Simulation summary

Compound & Symmetry & System & Method & Remark & Result & observed \\
\hline
Mg$_{2}$Si$_{2}$As$_{3}$P & C2 & - & HSEsol & - & V/N 22.3 Å3/atom & - \\
SnZnNa$_{2}$O$_{4}$ & P2/m & - & r2SCAN+rVV10 & - & shear elastic modulus 66 GPa; E 166 GPa & - \\
GaMg$_{2}$PN$_{4}$ & Pmn2$_{1}$ & - & Boltzmann equation in r2SCAN & - & off-diagonal share of the lattice thermal conductivity at 300 K from r2SCAN Boltzmann transport 0.49 %; κ$_{L}$,max/κ$_{L}$,min at 300 K (r2SCAN, BTE) 1.52; r2SCAN phonon thermal conductivity κ$_{ph}$ in the direction of poorest heat conduction at 300 K 33.1 W/mK; average phonon broadening relative to mode frequency at 300 K from the BTE with the r2SCAN functional 0.56 %; orientation-averaged phonon thermal conductivity at 300 K from r²SCAN Boltzmann transport calculations 43.46 W/mK & - \\
Al$_{4}$Ga$_{4}$Mn$_{4}$Zr & I4/mmm & - & DFT-r2SCAN & - & formation energy from the elements -0.30 eV/atom & - \\
NiSc$_{2}$As & P2$_{1}$/m & gap: HSE06, wavelength: 193, period: 100, width: 30, height: 150 & PBEsol, with independent particles & - & n$_{film}$(193 nm) 1.61; Im(ñ) of the film at 193 nm 1.90 & - \\
UBa$_{2}$N$_{3}$ & Cmme & gap: own, wavelength: 193, period: 100, width: 30, height: 150 & r2SCAN, with independent particles & - & n$_{film}$(193 nm) 2.06; Im(ñ) of the film at 193 nm 1.31 & - \\
potassium tetrabromoindate & Pnna & - & r2SCANh & - & V/N 36.4 Å3/atom & volume 35.49 Å³/atom (diffraction) \\
CuMnO2 & C2/m & gap: HSE06, wavelength: 589, thickness: 100 & r2SCAN+U with independent particles and HSE06's gap, at long wavelengths & - & static refractive index in the independent-particle approximation 2.40; independent-particle birefringence Δn in the long-wavelength limit 0.419 & - \\
ScCu3Al2 & P63/mmc & - & r2SCAN with the coupling to phonons & - & r2SCAN electronic specific heat coefficient γ, including any spin-orbit correction 4.44 mJ/(mol K²) & - \\
NbLiCs$_{2}$S$_{4}$ & Fddd & - & r2SCAN+rVV10 & - & calculated Kane parameter E$_{p}$ for the transition across the lowest direct bandgap 0.17 eV & - \\
FeB-type manganese monoboride & - & - & DFT-r2SCAN & - & shear elastic modulus 194 GPa; E 471 GPa & - \\
Bi$_{2}$Te$_{4}$O$_{11}$ & C2/c & - & DFT-HSE06 & - & calculated smallest direct band-gap energy E$_{g}$,dir 4.30 eV; calculated SOC-corrected band gap 3.68 eV; mass density 6.67 g/cc; energy above the lowest-energy combination of other phases 0 meV atom⁻¹ & Bi2Te4O11 (chekhovichite, P21): density 7.005 g/cm³ (from X-ray cell) \\
Ba2Ag2Sn & C2/c & - & r2SCAN+rVV10 & - & bulk elastic modulus 40 GPa & - \\
indium sulfide & I4$_{1}$md & - & r2SCAN+rVV10 & - & mass density 3.63 g/cc; energy above the lowest-energy combination of other phases 108 meV atom⁻¹; energy of cohesion 3.57 eV/atom & In2S3 (I41/amd): density 4.63 g/cm³, cohesive energy 3.45 eV per atom (heats of formation) \\
SrCaYBiO6 & P-1 & - & a photodiode's simulation (drift-diffusion, with HSE06's gap and AMSET on r2SCAN's bands) & for evenly absorbed light, since the calculation absorbs none & photodiode cut-off frequency 0.22 GHz; saturation photocurrent per unit area 112.8 A/cm² & - \\
K$_{2}$GeH$_{6}$ & Fm$\bar{3}$m & - & r2SCAN+rVV10 & - & highest zone-centre vibrational wavenumber excluding the longitudinal-optical (LO) shift 1702 cm-1; position of the strongest Raman peak between 120 and 400 cm⁻¹ 133 cm-1; dS/dΩ of the strongest Raman line within 120–400 cm⁻¹ 40.2 10⁻⁹ per cm and steradian; area of the most intense Raman band in the 120–400 cm⁻¹ range as a percentage of the full-spectrum area 2 %; total Raman dS/dΩ (non-LO modes, 120–400 cm⁻¹) 40.2 10⁻⁹ per cm and steradian & - \\
chalcopyrite CdSiAs2 & I-42d & - & Boltzmann equation in r2SCAN & - & off-diagonal share of the lattice thermal conductivity at 300 K from r2SCAN Boltzmann transport 1.52 %; κ$_{L}$,max/κ$_{L}$,min at 300 K (r2SCAN, BTE) 1.11; lattice thermal conductivity along the least conductive direction at 300 K (BTE, r2SCAN) 7.14 W/mK; average phonon broadening relative to mode frequency at 300 K from the BTE with the r2SCAN functional 0.99 %; average lattice thermal conductivity at 300 K (r2SCAN) 7.66 W/mK & - \\
Na2AlSn(PO4)3 & Cc & (010) surface & DFT-r2SCAN & - & IP 5.29 eV & - \\
In$_{4}$Te$_{3}$Se & P2/c & - & Boltzmann equation in r2SCAN+rVV10 & without scattering by electrons; metallic, and in good metals electrons carry most of the heat; the lattice part leaves out scattering by electrons, so may be too high & κ$_{L}$,max/κ$_{L}$,min at 300 K (r2SCAN, BTE) 1.13; lattice thermal conductivity along the least conductive direction at 300 K (BTE, r2SCAN) 1.28 W/mK; r²SCAN+rVV10 κ$_{l}$,avg at T = 300 K 1.3 W/mK & - \\
CsSrSiO$_{4}$H & P2$_{1}$ & - & r2SCANh & without LO-TO splitting & highest phonon wavenumber at q = 0 (without LO–TO splitting) 2770 cm-1 & - \\
NbSbO$_{5}$ & C2/c & - & r2SCAN+rVV10 & - & formation energy from the elements -2.21 eV/atom & - \\
GaBiO$_{3}$ & Pcca & - & r2SCANh & - & V/N 13.8 Å3/atom & - \\
10H-silicon carbide & P3m1 & - & DFT-HSE06 & - & calculated VBM–CBM gap 2.90 eV & SiC (phase not stated): band gap 3.0 eV (298 K) \\
KSi$_{3}$As$_{3}$ & Pbam & - & G₀W₀@r2SCAN & - & calculated minimum direct gap minus fundamental gap from G0W0, excluding exciton binding 0.05 eV & - \\
CuYTe$_{2}$ & P3m1 & - & r2SCAN+rVV10 & - & bulk elastic modulus 57 GPa & - \\
ordered inverse spinel zinc orthostannate & P4$_{1}$22 & temperature: 300 & r2SCAN+rVV10 & - & largest eigenvalue of κ$_{lat}$ (r2SCAN, phonon BTE, T = 300 K) 10.44 W/mK; directionally averaged lattice thermal conductivity κ$_{l}$ at 300 K for a monoisotopic composition (Peierls–Boltzmann equation, r2SCAN) 10.48 W/mK; four-phonon scattering rate of heat-carrying phonons normalized to their total rate at 300 K (Boltzmann equation, r2SCAN functional) 6.3 %; r2SCAN BTE mean free path Λ$_{50}$ at 50% thermal conductivity accumulation at 300 K 187.9 nm; r2SCAN-BTE κ$_{l}$ ∥ a at 300 K 10.29 W/mK; κ$_{L}$ along b at 300 K (r2SCAN, phonon BTE) 10.29 W/mK & - \\
Co2ZnGe & Fm-3m & - & r2SCAN+DMFT at 600 K with a fixed double counting & - & relative change in ρ at one-tenth of the assumed scattering rate 85 % & - \\
Pb$_{7}$Na & Fm$\bar{3}$m & - & DFT-r2SCAN & - & V/N 30.3 Å3/atom & - \\
ScHo$_{6}$Se$_{8}$ & Fm$\bar{3}$m & (100) surface plane & DFT-r2SCAN & - & surface energy γ 0.58 J/m² & - \\
AlHgSbTe & R3m & - & r2SCAN+rVV10 & - & mass density 6.26 g/cc; energy above the lowest-energy combination of other phases 42 meV atom⁻¹; energy of cohesion 2.66 eV/atom & - \\
Cu$_{10}$LaBa & Pmmm & - & DFT-PBEsol & - & mass density 8.07 g/cc; energy above the lowest-energy combination of other phases 29 meV atom⁻¹; density of states at the Fermi energy 0.51 per eV per atom & - \\
CdAg$_{2}$SiS$_{4}$ & Pc & - & DFT-r2SCAN & - & formation energy from the elements -0.58 eV/atom & - \\